Calculated properties

Formula & Symmetry & Case & Method & Remark & Result & observed \\
\hline
Mg$_{2}$SiGeO$_{6}$ & C2/m, monoclinic & - & GW (G₀W₀@r2SCAN) & - & calculated bandgap 6.67 eV & - \\
BaCuAl6 & P4/mmm & - & PET-OMAD-S (machine-learned potential) & - & minimum optical phonon frequency ω$_{min}$ at the Γ point (imaginary modes negative) 60.28 1/cm & - \\
SrBi$_{2}$S$_{6}$ & P-31m, trigonal & uniaxial strain ε = +2% along [1-100] & LDA (VWN) & - & D(E) averaged from about 0.2 eV below to about 0.2 eV above E$_{F}$ 0.402 states/eV per atom & - \\
AlBN2 & Pmc21 & - & LC-ωPBE & - & calculated bandgap 10.94 eV & - \\
CaF2-type NiSi$_{2}$ & - & biaxially strained by +3.6% in the (111) plane, cell otherwise fixed & r2SCAN+rVV10 & - & D(E) averaged from about 0.2 eV below to about 0.2 eV above E$_{F}$ 0.293 states/eV per atom; average Fermi velocity 6.760 10⁵ m/s; Drude ħω_p (rms average over x, y and z) 5.567 eV; Drude plasma frequency for light polarized in the basal plane 5.689 eV; c-axis Drude plasma frequency 5.315 eV; orientationally averaged ρλ figure of merit 13.11 10⁻¹⁶ Ω m² & unstrained NiSi2 (Fm-3m): plasma energy 4.6 eV (Drude fit to optical constants); unstrained NiSi2 (Fm-3m): plasma energy 4.6 eV \\
Ca$_{2}$PdAuP$_{2}$ & P-6m2, hexagonal & - & DFT-PBEsol & doubtful & 300 K lattice-scattering resistivity along c 1355 uOhm cm & - \\
MgY2N & P63/mmc & - & PET-OMat-S (machine-learned potential) & - & V/N 22.1 Å3/atom & - \\
ordered Hf$_{0.5}$Ti$_{0.5}$Ru & P4/mmm, tetragonal & at the lattice parameters of HfRu$_{2}$In & DFT (LDA) & - & calculated bandgap 0.00 eV & - \\
WPd$_{2}$Ag & P4/mmm, tetragonal & biaxially strained by +1.5% in the (001) plane, cell otherwise fixed & MACE-MPA-0 (machine-learned potential) & - & minimum optical phonon frequency ω$_{min}$ at the Γ point (imaginary modes negative) 73.59 1/cm & - \\
RuGaGe & F-43m, cubic & - & PBEsol+SOC & - & D(E) averaged from about 0.2 eV below to about 0.2 eV above E$_{F}$ 0.575 states/eV per atom; average Fermi velocity 6.808 10⁵ m/s & - \\
NbCo4Al & F-43m & +0.75% uniaxial strain along [001] & DFT-PBEsol & - & D(E) averaged from about 0.2 eV below to about 0.2 eV above E$_{F}$ 1.235 states/eV per atom; energy relative to the unstrained structure 0.455 meV atom⁻¹; axial stress under uniaxial loading (tensile positive) 1.610 GPa & - \\
CaZnO$_{2}$ & P4/mmm, tetragonal & - & hybrid DFT (HSE06) & - & minimum optical phonon frequency ω$_{min}$ at the Γ point (imaginary modes negative) -244.0 1/cm & - \\